{"formula": "Ga8N7Sb", "sg": "I-42m", "xc": "DFT-HSE06", "remark": "doubtful", "calculated direct band gap [eV]": 0.369}
{"formula": "InK₂CsBr₄", "sg": "I4/mmm", "case": "P = 2 GPa", "xc": "DFT-HSE06", "calculated direct band gap [eV]": 3.089, "mh* (harmonic average over directions) [mₑ]": 0.392}
{"formula": "ScZn3AlO6", "sg": "R3m", "case": "at 1.5 GPa", "xc": "DFT-PBEsol", "calculated direct band gap [eV]": 2.066}
{"formula": "gamma-lithium phosphate", "case": "+1% (010) biaxial strain", "observed": "unstrained Li3PO4 (Pnma): optical gap 8.16 eV (single crystal, 293 K, optical absorption edge at K = 100 cm-1)", "xc": "vdW-DF", "calculated direct band gap [eV]": 6.207}
{"formula": "Hf₂LaKO₆", "sg": "Amm2", "xc": "HSE06@PBE", "calculated direct band gap [eV]": 5.681}
{"formula": "CuCNSe", "sg": "P6₃mc", "case": "at the lattice parameters of CuCNS", "xc": "TPSSh", "calculated direct band gap [eV]": 2.914, "median optical transition energy [eV]": 6.314}
{"formula": "C18H16Cl2N4O2S2", "sg": "P-1", "xc": "HSE06+D3", "calculated direct band gap [eV]": 3.638}
{"formula": "LaFCl₂", "sg": "R3m", "xc": "r2SCAN+D3(BJ)", "remark": "doubtful: two programs disagree under rev-vdW-DF2", "calculated direct band gap [eV]": 4.846}